Calculated properties

Ag1 Te1 Tl1 (Pnma, No. 62)
functional: HSE06
computed least direct gap: 1.24 eV
computed band gap with spin-orbit coupling: 0.84 eV

yttrium indate (P63cm, No. 185)
functional: HSE06
computed least direct gap: 3.90 eV

AgIn2AsTe2 (I-4m2)
functional: HSE06
computed least direct gap: 0.47 eV
computed band gap with spin-orbit coupling: 0.27 eV

CuPtPS2 (Cmc21)
functional: HSE06
computed least direct gap: 1.27 eV
computed band gap with spin-orbit coupling: 0.73 eV

CuIn3P2S2 (P-4m2)
functional: HSE06
computed least direct gap: 1.03 eV
computed band gap with spin-orbit coupling: 1.02 eV

Ag1 Cu1 Ga2 O4 (P-6m2, No. 187)
functional: HSE06
computed least direct gap: 3.01 eV
computed band gap with spin-orbit coupling: 1.63 eV

Sc2 Se4 Zn1 (Fd-3m, No. 227)
functional: HSE06
computed least direct gap: 0.99 eV
measured: band gap = 1.35 eV (powder, diffuse reflectance)

In5 Sb3 Sn1 Te1 (C2221, No. 20)
functional: HSE06
computed least direct gap: 0.32 eV
computed band gap with spin-orbit coupling: 0.09 eV

Ca1 Cd1 O2 (R-3m, No. 166)
functional: HSE06
computed least direct gap: 3.92 eV
measured: Cd0.5Ca0.5O (alloy, Fm-3m): optical gap = 2.83 eV

Ag2 B1 Ga1 O4 (I-4, No. 82)
functional: r²SCAN
computed least direct gap: 1.25 eV

Mg6 S1 Se5 (C2/m, No. 12)
functional: r2SCAN+rVV10
computed least direct gap: 2.69 eV

As1 Ba1 Hf7 O16 (P1, No. 1)
functional: r2SCAN0
computed least direct gap: 4.62 eV
density: 8.94 g/cm³
energy above competing phases: 133 meV/atom